DFT results

Measurements on unstrained CsF (Fm-3m) find a band gap of 9.9 eV. Within GW (G₀W₀@PBEsol), rock-salt cesium fluoride (Fm3̄m, no. 225) (+4.5% (001) biaxial strain, out-of-plane dimension fixed) is found to have a calculated Eg of 8.00 eV.
B2NAs (P-4m2) (-1% uniaxial strain along [001]) was studied in SCAN (remark: doubtful: so small a gap may close between the k-points), where its calculated Eg equals 0.07 eV.
PtNiSi2 (Pmn21) (+0.8% biaxial strain in the (100) plane) was studied in DFT (r2SCAN), where its calculated Eg equals 0.00 eV.
Na2CaSnO4 (C2/m) (+1.6% biaxial strain in the (010) plane, other dimensions held) was studied in HSE06@PBE, where its calculated Eg equals 3.61 eV.
Within DFT (PBE), Ba3MgP2O (P4/mmm) is found to have a calculated Eg of 0.57 eV.
Ca4Bi2O (I4/mmm) (+3% uniaxial strain along [001], other dimensions held) was studied in PBE0@PBE, where its calculated Eg equals 2.32 eV.
Within DFT-LDA, ZnCd₂Hg₃S₃Te₃ (Cm, no. 8) (+0.5% (001) biaxial strain) is found to have a calculated Eg of 0.00 eV.
Al3GaB2N6 (P1) was studied in MS2, where its calculated Eg equals 4.78 eV.
intermetallic AgNi₂Al₃ (P2/m, no. 10) was studied in LAK, where its calculated Eg equals 0.00 eV.
When Cu3VO4 (I-42m) is measured, the optical gap is 1.17 eV (roughly, at an unstated temperature, by diffuse reflectance, on a powder). Cu₃VO₄ (copper(I) vanadate) (I4̄2m, no. 121) was studied in DFT (PBE) (remark: doubtful: the gap is so narrow that the bands may be crossed or inverted), where its calculated Eg equals 0.13 eV.
When YNbO4 (C2/c) is measured, the optical gap is 4.1 eV (absorbance spectrum). Within GW (G₀W₀@PBE), YNbO₄ (yttrium niobate) (P4̄m2, no. 115) is found to have a calculated Eg of 2.89 eV.
the hafnium iridium nickel silicide HfIr₂NiSi₄ (Pm, no. 6) (+0.8% (010) biaxial strain) was studied in DFT (PBEsol), where its calculated Eg equals 0.00 eV.
Within DFT-LDA, IrSbS (Pmn2₁, no. 31) is found to have a calculated Eg of 0.49 eV.
Sn3GeO8 (C2/m) (-3% biaxial strain in the (001) plane) was studied in DFT (PBEsol), where its calculated Eg equals 1.40 eV.
Sn₂GeSiS₈ (Pmmm, no. 47) was studied in PBE+D3(BJ), where its calculated Eg equals 0.00 eV.
Within r2SCAN+D3(BJ), the bismuth iodide BiI₂ (I4/mmm, no. 139) is found to have a calculated Eg of 0.00 eV.
In the lab, TiO2 (phase not stated) shows a band gap of 3.2 eV. Within GW (G₀W₀@PBE), TiO₂ (titanium dioxide) (P3₁21, no. 152) is found to have a calculated Eg of 5.65 eV.
Measurements on unstrained OsSb2 (Pnnm) find a band gap of 0.2 eV. OsSb2 (Pnnm) (+2% uniaxial strain along [100]) was studied in HSE06@PBE, where its calculated Eg equals 0.64 eV.
the vanadium cobalt silicide VCoSi (F4̄3m, no. 216) (under uniaxial strain of +3% in the [001] direction, other dimensions fixed) was studied in GW (G₀W₀@PBE), where its calculated Eg equals 0.78 eV.
Experimentally, unstrained NbN0.75 (alloy) has a band gap of 0 eV (metallic, no gap). gamma-Nb4N3 (I4/mmm) (+3% biaxial strain in the (001) plane) was studied in DFT-LDA, where its calculated Eg equals 0.00 eV.
the barium titanium tin oxide Ba₃Ti₂SnO₉ (Cmmm, no. 65) (+0.75% (010) biaxial strain) was studied in DFT (PBE), where its calculated Eg equals 2.22 eV.
the potassium bismuth zirconium oxide KBiZr₂O₆ (Pmm2, no. 25) was studied in rev-vdW-DF2, where its calculated Eg equals 3.23 eV.
As measured, Cu2O (phase not stated) has a band gap of 2.0 eV (direct, p-type, approximate value). Cu₂O (copper(I) oxide) (R3̄m, no. 166) (uniaxial [11̄00] strain of +2.4%) was studied in DFT (PBEsol), where its calculated Eg equals 1.13 eV.
the hafnium zirconium tin oxide Hf₂ZrSnO₈ (Cmmm, no. 65) was studied in HSE06@PBE, where its calculated Eg equals 4.52 eV.
In the lab, unstrained PbSe (cubic, Fm-3m) shows a band gap of 0.27 eV (300 K). rock-salt lead selenide (Fm3̄m, no. 225) (uniaxial [110] strain of +1%) was studied in GW (G₀W₀@PBEsol), where its calculated Eg equals 0.64 eV.
the calcium germanide CaGe (Cmcm, no. 63) was studied in DFT (r2SCAN), where its calculated Eg equals 0.00 eV.
Experiment gives CuCl (F-43m) a band gap of 3.31 eV. CuCl (copper(I) chloride) (I4₁/amd, no. 141) was studied in DFT-LDA, where its calculated Eg equals 1.40 eV.
Within DFT (PBE), Zn3SSe2 (Cmc21) (-4.5% biaxial strain in the (100) plane, other dimensions held) is found to have a calculated Eg of 1.99 eV.
Nb₂AsP (Imm2, no. 44) (uniaxial [001] strain of -0.75%) was studied in DFT (PBEsol), where its calculated Eg equals 0.00 eV.
Within hybrid DFT (HSE06), InBAl₂N₄ (P4̄2m, no. 111) is found to have a calculated Eg of 3.24 eV.
Experiment gives Li3Sb (hexagonal, P63/mmc) a band gap of 1.0 eV (n-type photocathode). Within PBEsol+D3, hexagonal lithium antimonide (P6₃/mmc, no. 194) (lattice fixed to that of Li₃Bi) is found to have a calculated Eg of 0.47 eV.
Within DFT (PBEsol), Cd₂SSe (Pmn2₁, no. 31) is found to have a calculated Eg of 0.69 eV.